Simulation summary

According to r²SCAN+rVV10, Mn2TaAs2F3 (space group Cm) has a ρ_calc of 6.37 g/cm^3 and an atomisation energy per atom of 4.62 eV per atom. According to r²SCAN, Na2VF4 (space group Cmmm) has a net spin moment of 0.00 μB/atom. According to HSE06, K5InSn3 (space group P21/m) has a computed bandgap energy of 0.72 eV. At the r²SCAN+rVV10 level, ordered Sr0.5Ca0.5I2 (space group P2/m) shows a cell volume per atom of 42.7 Å³/atom. According to PBEsol+DMFT at 600 K, pyrolusite (manganese(IV) oxide) (double counting: following, kelvin: 600) has a proportion of states on the magnetic ions at that gap's poorer edge of 54 %. At the r²SCAN+U level, CaVF5 (space group C2/c) shows a cell volume per atom of 14.5 Å³/atom. At the r²SCAN level, MgCoGe (space group P4/nmm) (no spin) shows a ρ_calc of 5.69 g/cm^3, an atomisation energy per atom of 3.65 eV per atom and a N(EF) of 0.427 per eV per atom. According to r²SCAN, K2GdCuMo2O10 (space group P-1) has a ρ_calc of 4.42 g/cm^3, an energy relative to competing phases of 35 meV atom⁻¹ and an atomisation energy per atom of 5.32 eV per atom. According to r²SCAN+U, fenaksite (KNaFeSi4O10) (remark: the magnetic order is undecided) has a max. atomic moment of 3.40 μB, a μ0M of 0.20 T and an energy of the lowest non-ferromagnetic order relative to the ferromagnetic state of 0.0 meV per magnetic atom. According to r²SCAN, CoFe2Se4 (space group Pban) has a computed bandgap energy of 0.49 eV. At the r²SCAN+rVV10 level, Ba2BiCrO6 (space group Fm-3m) shows a ρ_calc of 7.64 g/cm^3, an energy relative to competing phases of 132 meV atom⁻¹, an atomisation energy per atom of 5.12 eV per atom and a N(EF) of 0.02 per eV per atom. At the r²SCAN fit to orders, Monte Carlo level, CdCr2Te4 (space group Fd-3m) shows a Curie point from a fit to magnetic orderings of 186 K. At the r²SCAN level, GdAgSb2 (space group P4/nmm) shows a ρ_calc of 8.47 g/cm^3, an energy relative to competing phases of -33 meV atom⁻¹, an atomisation energy per atom of 3.70 eV per atom and a N(EF) of 0.21 per eV per atom. According to r²SCAN, PdF2 (space group P-1) has a cell volume per atom of 15.3 Å³/atom. In experiments on PdF2 (P42/mnm), the volume is 13.64 Å³/atom (diffraction). At the r²SCAN level, Rb2NiP2 (space group Cmcm) shows an E_form of -0.33 eV per atom. According to r²SCAN, Cs3Hg4F12 (space group P4/mmm) has an E_form of -2.00 eV per atom.